Formula  Space group  System  Theory  Remark  Result  observed
triclinic C18H18Cl2N2O2  P-1  -3% biaxial strain parallel to (010)  r²SCAN+D3(BJ)  -  hole eff. mass (directional harmonic avg.) 3.038 m0; E(ε) − E(0) 1.222 meV atom⁻¹; mean biaxial stress (tension positive) -0.715 GPa  -
Li2Ti7Nb6O30  P3  -3% uniaxial strain along [1-100]  SCAN+rVV10  doubtful  hole eff. mass (directional harmonic avg.) 3.241 m0  -
C16H8N2  P-1  at 1 GPa  rVV10  -  hole eff. mass (directional harmonic avg.) 2.352 m0  -
trigonal GeSi5  P-3m1  uniaxial strain ε = -1% along [0001]  DFT-LDA  doubtful: the gap is so narrow that the bands may be inverted  hole eff. mass (directional harmonic avg.) 0.182 m0  -
InAl2BP4  Cm  -  DFT (PBEsol)  -  hole eff. mass (directional harmonic avg.) 0.368 m0  -
Be2Cd3SSe4  I-4m2  -  DFT (PBEsol)  -  hole eff. mass (directional harmonic avg.) 0.269 m0  -
hexagonal CuLa3Se7Ti  P63  -  r2SCAN meta-GGA  doubtful  hole eff. mass (directional harmonic avg.) 1.648 m0  -
monoclinic C20H12F2N4O4  Cc  -  MVS  doubtful: the cells may differ in a second way, such as a distortion that only some of them made, so their differences needn't come from the stated change  hole eff. mass (directional harmonic avg.) 8.551 m0  -
CO2  Cmce  at 0.5 GPa  r²SCAN+rVV10  -  hole eff. mass (directional harmonic avg.) 2.551 m0  -
MgPb3S4  C2/m  -  DFT-LDA  -  hole eff. mass (directional harmonic avg.) 0.224 m0  -
Cu2MnSnS4  Fmm2  -  HISS  -  hole eff. mass (directional harmonic avg.) 0.533 m0; highest spin moment of any atom 4.519 Bohr magnetons  Cu2MnSnS4 (I-42m): ordered moment = 4.28 μB (single crystal, for Mn, 2 K, single-crystal neutron diffraction)
monoclinic C4H5N2O3P  P21/c  at 4 GPa  AK13  doubtful  hole eff. mass (directional harmonic avg.) 4.287 m0  -